Benchmark for L12 PtCo3

### Lattice constant a
| source | value | notes |
|---|---|---|
| DFT-r2SCAN | 3.653 Å | calculated |
| DFT-PBEsol | 3.605 Å | calculated |
| experiment | 3.664 Å | - |